Computed values

According to PBEsol, YScSi3N4O3 (Cmm2) has a formation energy per atom of -2.1 eV atom⁻¹.
According to PBE, monoclinic BaSrSbVO6 (Pm, No. 6) (remark: doubtful: it includes the strain energy of another functional's geometry) has a formation energy per atom of -2.3 eV atom⁻¹.
According to PBE+D3(BJ), rhombohedral ordered Ga0.6Al0.4As (R3m, No. 160) (remark: doubtful: it includes the strain energy of another functional's geometry) has a formation energy per atom of -0.4 eV atom⁻¹.
At the PBE level, anti-CdI2-type dititanium monoxide (remark: doubtful: it includes the strain energy of another functional's geometry) shows a formation energy per atom of -1.8 eV atom⁻¹.
According to PBEsol, monoclinic HfSiO4 (hafnium(IV) silicate) (P21/c, No. 14) (remark: doubtful: it includes the strain energy of another functional's geometry) has a formation energy per atom of -3.1 eV atom⁻¹. As measured, HfSiO4 (I41/amd) has a formation enthalpy of -2050 kJ/mol, or -3.542 eV/atom (powder, 298 K, drop solution calorimetry).
At the PBE level, Mo2C (Pbcn) shows a formation energy per atom of -0.2 eV atom⁻¹. Experiment gives it a formation enthalpy of -52.3 kJ/mol, or -0.181 eV/atom (orthorhombic, 298 K).
At the LDA level, cubic Y4CaCdSe8 (F-43m, No. 216) (remark: doubtful: it includes the strain energy of another functional's geometry) shows a formation energy per atom of -1.7 eV atom⁻¹.
At the PBE level, orthorhombic TaW2Mo2 (Fmm2, No. 42) shows a formation energy per atom of -0.1 eV atom⁻¹.
At the PBE level, SnSiO4 (Pmn21) shows a formation energy per atom of -2.0 eV atom⁻¹.
At the MACE-MPA-0 (machine-learned potential) level, a sheet of SnGeBi2Sb2Se8 shows a formation energy per atom of -0.3 eV atom⁻¹.
At the PBE level, cubic WMn2Sn (Fm-3m, No. 225) shows a formation energy per atom of 0.2 eV atom⁻¹.
At the LAK level, trigonal La2ScTl9 (P-3m1, No. 164) (remark: doubtful: it includes the strain energy of another functional's geometry) shows a formation energy per atom of 0.0 eV atom⁻¹.